DFT results

Within PBEsol, WCoPt2 (I4/mmm) (non-spin-polarized) is found to have a length of lattice vector a of 3.766 Å, a lattice parameter c of 7.789 Å, a crystal density of 19.02 g/cc and a ⟨d_NN⟩ of 2.663 Å.

Within HSE06, Cu2B2S2TeSe (C2) is found to have a length of lattice vector a of 10.78 Å, a cell parameter along the b axis of 5.129 Å, a lattice parameter c of 5.479 Å, a crystal density of 5.250 g/cc, a ⟨d_NN⟩ of 2.107 Å and a conventional-cell β of 118.9 °.

Nb5Ni2 (I4/mmm) was studied in r2SCAN, where its length of lattice vector a equals 3.225 Å, its lattice parameter c equals 21.43 Å, its crystal density equals 8.670 g/cc, its ⟨d_NN⟩ equals 2.700 Å, its shortest center-to-vertex distance in the Ni coordination polyhedron equals 2.608 Å and its longest Ni bond length in the first coordination shell equals 2.640 Å.

Within HSE06, orthopyroxene MgGeO3 (-1.5% (001) biaxial strain) is found to have a length of lattice vector a of 5.273 Å, a cell parameter along the b axis of 18.58 Å, a lattice parameter c of 9.094 Å, a crystal density of 4.322 g/cc, a ⟨d_NN⟩ of 1.783 Å and a shortest center-to-vertex distance in the O coordination polyhedron of 1.701 Å. In the lab, MgGeO3 (Pbca) shows a = 18.815, b = 8.957, c = 5.343 Å (298 K, X-ray powder diffraction, on the paper's own axes). In the lab, unstrained MgGeO3 (ilmenite, R-3) shows a density of 4.97 g/cm³.

SrAg2AuGa4 (I4/mmm) (uniaxially strained by +3.6% along [001]) was studied in r2SCAN, where its length of lattice vector a equals 6.143 Å, its lattice parameter c equals 17.76 Å, its crystal density equals 7.720 g/cc, its ⟨d_NN⟩ equals 2.740 Å, its shortest center-to-vertex distance in the Sr coordination polyhedron equals 3.367 Å and its longest Sr bond length in the first coordination shell equals 3.648 Å.

Within r2SCAN, TaNbAu8Ag2 (P4/mmm) (uniaxially strained by -1.5% along [001]) is found to have a length of lattice vector a of 2.936 Å, a lattice parameter c of 24.28 Å, a crystal density of 16.38 g/cc, a ⟨d_NN⟩ of 2.875 Å, a shortest center-to-vertex distance in the Ta coordination polyhedron of 2.858 Å and a longest Ta bond length in the first coordination shell of 2.936 Å.

Within HSE06+D3, ICl3 (P-1) is found to have a length of lattice vector a of 5.622 Å, a cell parameter along the b axis of 5.969 Å, a lattice parameter c of 8.549 Å, a crystal density of 2.891 g/cc, a ⟨d_NN⟩ of 2.437 Å and a shortest center-to-vertex distance in the I coordination polyhedron of 2.345 Å. As measured, it has a = 5.48 Å (X-ray diffraction, on the paper's own axes) and a density of 3.12 g/cm³ (triclinic).

Within HSE06, SrCaZnP2 (Cmc2_1) (-2% (001) biaxial strain) is found to have a length of lattice vector a of 4.073 Å, a cell parameter along the b axis of 15.88 Å, a lattice parameter c of 7.124 Å, a crystal density of 3.675 g/cc, a ⟨d_NN⟩ of 2.641 Å and a shortest center-to-vertex distance in the P coordination polyhedron of 2.416 Å.